{"formula": "zinc-blende AlAs", "sg": "F-43m", "xc": "PBE+D3", "mean clamped-ion dielectric constant": 9.356, "static refractive index n(0) averaged over directions": 3.059, "birefringence Δn (n_e − n_o)": 0.000, "observed": "electronic permittivity = 8.16, refractive index = 2.95 (at 850 nm)"}
{"formula": "chalcopyrite NaPN2", "sg": "I-42d", "case": "-0.8% biaxial strain in the (001) plane", "xc": "LDA", "mean clamped-ion dielectric constant": 4.048, "static refractive index n(0) averaged over directions": 2.012, "birefringence Δn (n_e − n_o)": -0.003}
{"formula": "Cd3F2Br2Cl2", "sg": "Fmmm, orthorhombic", "case": "+2% uniaxial strain along [010]", "xc": "PBEsol", "mean clamped-ion dielectric constant": 3.138}
{"formula": "ScOBiS2", "sg": "P4/nmm, tetragonal", "xc": "PBE+D3(BJ)", "remark": "doubtful", "mean clamped-ion dielectric constant": 14.65, "static refractive index n(0) averaged over directions": 3.827}
{"formula": "ScIn2GaN4", "sg": "P3m1, trigonal", "case": "at 10 GPa", "xc": "PBE", "remark": "doubtful", "mean clamped-ion dielectric constant": 7.032, "static refractive index n(0) averaged over directions": 2.652}
{"formula": "CaZn3O4", "sg": "Amm2, orthorhombic", "xc": "PBE", "remark": "doubtful", "mean clamped-ion dielectric constant": 4.345, "static refractive index n(0) averaged over directions": 2.084}
{"formula": "CoAlO3", "sg": "R-3, rhombohedral", "case": "at 3 GPa", "xc": "PBEsol", "remark": "doubtful", "mean clamped-ion dielectric constant": 7.896, "static refractive index n(0) averaged over directions": 2.810}
{"formula": "2H-GaP", "xc": "PBE", "remark": "doubtful", "mean clamped-ion dielectric constant": 10.36, "observed": "GaP (cubic, F-43m): electronic permittivity = 8.8"}